{"compound": "Nb1 S2", "space_group": "P63/mmc", "system": "neutral vacant sulfur site, 24-atom cell", "method": "PBE+D3(BJ)", "remark": "doubtful", "density of states within about 0.4 eV of the Fermi level [states/eV per atom]": 0.558}
{"compound": "ordered WS0.5Se1.5", "space_group": "P2/m", "method": "PBE+D3(BJ)", "hole mass (harmonic mean over directions) [m_e]": 0.804}
{"compound": "trigonal Te", "space_group": "P3221", "method": "PBE+D3(BJ)", "calculated gap between filled and empty levels [eV]": 0.036}
{"compound": "ordered Ta0.5Nb0.5C", "space_group": "C2/m", "method": "PET-OMAD-S (machine-learned potential)", "shear modulus (Hill average) [GPa]": 146.7, "Young's modulus (Hill average) [GPa]": 376.5, "Poisson's ratio (Hill average)": 0.283, "longitudinal speed of sound in a polycrystal [km/s]": 6.567, "transverse speed of sound in a polycrystal [km/s]": 3.610, "elastic Debye temperature [K]": 538.9}
{"compound": "Fe1 S1 Te1 (100)", "space_group": "Pmn21", "system": "7.2 Å film", "method": "optB86b-vdW", "remark": "doubtful: it includes the strain energy of another functional's geometry", "surface energy [J/m2]": 1.27}
{"compound": "ordered Mg0.5Zn0.5Sn0.5Ge0.5O3", "space_group": "R3", "system": "substitutional silver impurity at the magnesium site, 1 in 4", "method": "PW91", "net spin moment of the cell [μB]": 1, "largest spin moment on one atom [μB]": 0.416}
{"compound": "1T-HfSe2", "space_group": "P-3m1", "method": "GLLB-SC", "calculated smallest direct gap [eV]": 2.021, "lab value": "smallest direct gap 2.02 eV (1T, reflectivity)"}
{"compound": "spinel CdFe2O4", "method": "SCAN", "net magnetic moment [μB/atom]": 1.43}
{"compound": "Ge3 Si2 Sn1", "space_group": "P3m1", "system": "neutral vacant germanium site (next to 4 Si), 24-atom cell, from the pure elements", "method": "PET-MAD-S 1.6 (machine-learned potential)", "formation energy [eV]": 2.94}
{"compound": "Cd1 Hg1 Te3 Zn1 (100)", "space_group": "Imm2", "system": "6.7 Å film", "method": "DFT (LDA)", "ionization energy [eV]": 5.22}
{"compound": "α-SrSi2", "system": "substitutional germanium impurity at the silicon site, 1 in 16", "method": "DFT (r2SCAN)", "substitution energy [eV]": -0.11}
{"compound": "α-B", "space_group": "R-3m", "system": "neutral lithium at an interstitial site, 48-atom cell, from the pure elements", "method": "DFT-PBE", "remark": "doubtful: it includes the strain energy of another functional's geometry", "formation energy [eV]": 0.79}
{"compound": "Nb1 O4 W1 (010)", "space_group": "Cmmm", "system": "7.0 Å film", "method": "DFT-PBE", "work function [eV]": 5.24}
{"compound": "As1 Ge2 Sb1 Te5", "space_group": "P3m1", "method": "DFT-PBEsol", "calculated gap between filled and empty levels [eV]": 0.152}
{"compound": "RuIr3O8", "space_group": "C2/m", "system": "N substituting for O (site 3 of 3), 12.5% N", "method": "TPSS", "density of states within about 0.4 eV of the Fermi level [states/eV per atom]": 0.434}
{"compound": "gahnite (ZnAl2O4)", "system": "substitutional silicon impurity at the aluminum site, 12.5% Si", "method": "DFT-PBE", "calculated widest gap near the Fermi level [eV]": 3.658, "calculated gap between filled and empty levels [eV]": 0.000}
{"compound": "W (111)", "system": "21.1 Å film", "method": "r2SCAN+SOC", "density of states at the Fermi level [states/eV per atom]": 0.373}
{"compound": "GaAl4PAs4", "space_group": "R3m", "system": "neutral Ga-on-P antisite, 40-atom cell", "method": "DFT-PBE", "remark": "doubtful: the moment doesn't fit the electron count, so bands are partly filled on this k-mesh", "net spin moment of the cell [μB]": 1.556, "largest spin moment on one atom [μB]": 0.195}
{"compound": "ordered InP0.75As0.125Sb0.125", "space_group": "Cm", "method": "B3LYP", "calculated band gap [eV]": 0.57}
{"compound": "Al2 Ni1 (100)", "space_group": "C2/m", "system": "6.3 Å film", "method": "DFT-PBEsol", "surface energy [J/m2]": 1.60}
{"compound": "Mg2ZnO3", "space_group": "Immm", "system": "neutral Zn vacancy, under +1.5% of biaxial strain in the (001) plane ({110} on the underlying cubic axes), 30-atom cell", "method": "DFT-PBEsol", "mean outward shift of the defect site's first shell of neighbours [Å]": 0.130, "largest shift of a host atom [Å]": 0.177}
{"compound": "HfTiN2", "space_group": "P4/mmm", "system": "(110) surface, 8.7 Å film", "method": "MACE-MPA-0 (machine-learned potential)", "surface energy [J/m2]": 1.27}
{"compound": "TlAlBr4", "space_group": "C2/m", "method": "rev-vdW-DF2", "remark": "doubtful", "hole mass (harmonic mean over directions) [m_e]": 1.199}
{"compound": "2H-CuAlO2", "space_group": "P63/mmc", "system": "(11-20) surface, 5.8 Å film", "method": "DFT-PBE", "ionization energy [eV]": 4.84}
{"compound": "Lu1 O8 Ta2 Y1", "space_group": "C2", "system": "substitutional tungsten impurity at the tantalum site (site 1 of 2), 1 in 4", "method": "DFT-PBEsol", "substitution energy [eV]": 3.59}
{"compound": "Cr1 Hf2 N3 (10-10)", "space_group": "P-3m1", "system": "8.2 Å film", "method": "MACE-MPA-0 (machine-learned potential)", "surface energy [J/m2]": 2.28}
{"compound": "Pb5S4Se", "space_group": "Immm", "system": "(010) surface, 5.9 Å film", "method": "DFT-PBEsol", "mean distance to the nearest neighbour [Å]": 2.689, "distance between the film's outermost nuclei [Å]": 3.247, "shortest distance between two atoms [Å]": 2.662}
{"compound": "Cr1 F2", "space_group": "P21/c", "method": "PBE+U", "net magnetic moment [μB/atom]": 1.33}
{"compound": "Ba3 N1", "space_group": "P63/mcm", "method": "DFT-PBEsol", "lattice constant a [Å]": 7.553, "lattice constant c [Å]": 6.923, "lab value": "a = 7.642, c = 7.05 Å (experimental cell)"}
{"compound": "Ge1 S1", "space_group": "R3m", "method": "LAK", "calculated smallest direct gap [eV]": 0.506, "lab value": "Ge1 S1 (Pnma): smallest direct gap 1.59 eV (single crystal, 295 K, photoreflectance)"}
{"compound": "ordered CuAl0.5In0.5W2O8", "space_group": "C2", "method": "PET-MAD-S 1.6 (machine-learned potential)", "bulk modulus [GPa]": 129}
{"compound": "Ga2SeS", "space_group": "P-6m2", "method": "PBE+D3(BJ)", "lattice constant a [Å]": 3.694, "lattice constant c [Å]": 15.60}